Calculations on Al3Ag3Co2(010) (space group Cm) (4.3-Å-thick slab) with PBEsol yield a total magnetic moment per atom of 0.31 Bohr magnetons per atom.
With PBEsol, we obtain for Ni3Pt2Co(10-10) (space group P-3m1) (9.1-Å-thick slab) a total magnetic moment per atom of 0.77 Bohr magnetons per atom.
Calculations on TlRuF6(11-20) (space group R-3m) (3.9-Å-thick slab) with HISS yield a total magnetic moment per atom of 0.38 Bohr magnetons per atom.
Calculations on NiCoMo2(100) (space group I4/mmm) (3.7-Å-thick slab) with PBEsol+SOC yield a total magnetic moment per atom of 0.00 Bohr magnetons per atom.
With r2SCAN+D3(BJ), we obtain for RuMnSe2 (space group P-4m2) (remark: doubtful) a total magnetic moment per atom of 0.52 Bohr magnetons per atom.
Calculations on a slab cut parallel to the (0001) plane of Hg3Eu (ca. 8 Å thick, outermost europium exchanged for lanthanum) with PBEsol yield a total magnetic moment per atom of 0.60 Bohr magnetons per atom.
Calculations on a slab cut parallel to the (010) plane of MnIr2Te6 (roughly 8 angstroms thick, using the ordered phase's crystallographic axes) with PBEsol yield a total magnetic moment per atom of 0.27 Bohr magnetons per atom.
With r2SCAN+rVV10, we obtain for the (100) surface of Cs2AuMnBr6 (space group I4/mmm) (11.6 Å film) a total magnetic moment per atom of 0.40 Bohr magnetons per atom.
Calculations on a slab cut parallel to the (001) plane of PtCo2 (ca. 11 Å thick, outermost cobalt exchanged for rhodium) with HISS (remark: doubtful: the cells may be in different spin or electronic states, so their differences needn't come from the stated change) yield a total magnetic moment per atom of 1.38 Bohr magnetons per atom.
Calculations on AgCoRu2 (space group P3m1) with r2SCAN yield a total magnetic moment per atom of 0.42 Bohr magnetons per atom.
Calculations on GdSI (space group Pmmn) with HSEsol yield a total magnetic moment per atom of 2.33 Bohr magnetons per atom.
Calculations on 1T-chromium ditelluride (space group P-3m1) with PBEsol yield a total magnetic moment per atom of 0.81 Bohr magnetons per atom. Experiment gives it a saturation moment per atom of 0.5667 μB.